Calculated properties

| Formula | Symmetry | System | Method | Remark | Result | measured |
|---|---|---|---|---|---|---|
| sphalerite zinc telluride | - | (110) surface, slab thickness = 6.4 Å | DFT (PBEsol) | - | calculated VBM–CBM gap 1.4 eV | bulk ZnTe (cubic, F-43m): band gap = 2.2 eV (298 K) |
| α-diarsenic tritelluride | C2/m, No. 12 | free-standing 2D crystal, N = 2 layers | PBE+D3(BJ) | - | conduction-band effective mass 0.07 mₑ | - |
| Ni3Fe intermetallic | Cmmm, No. 65 | Cu incorporated on the Ni sublattice (next to 2 Fe and 10 Ni), 16.7% Cu substitution | DFT (PBEsol) | - | lattice constant a 4.964 angstrom; cell parameter along the b axis 6.962 angstrom; lattice constant c 2.479 angstrom; doped-site bond distance d_avg, averaged over the 12 nearest neighbours 2.474 angstrom; volumetric strain based on volume per atom 1.060 % | - |
| GeSi2O6 | C2, No. 5 | Ga incorporated on the Si sublattice, sublattice concentration 1/8 | RPBE | doubtful: it includes the strain energy of another functional's geometry | substitution energy E_sub 5.4 eV | - |
| Nb4V2C3N3 | C2/m, No. 12 | - | DFT (PBEsol) | - | E_form -0.9 eV/atom | - |
| MgCuAl2 intermetallic | - | (001) surface slab, roughly 14 angstroms thick | DFT (r2SCAN) | - | DOS within ~0.2 eV of EF 0.323 states/eV per atom | - |
| lead tin selenide Pb2SnSe3 | I4/mmm, No. 139 | (100) surface, slab thickness = 8.6 Å | hybrid DFT (HSE06) | - | calculated VBM–CBM gap 1.4 eV | Pb2SnSe3 (alloy, Fm-3m): band gap = 0.1 eV (film, doped, 2 K, infrared Landau-level magneto-spectroscopy) |
| SiGe | R-3m, No. 166 | (10-10) surface, d_slab = 3.4 Å, hydrogen termination | DFT (PBEsol) | - | calculated VBM–CBM gap 2.2 eV | Si0.5Ge0.5 (alloy, amorphous): optical gap = 1.45 eV (film, hydrogenated a-Si,Ge:H, about 50 at.% Ge, glow discharge, Tauc plot) |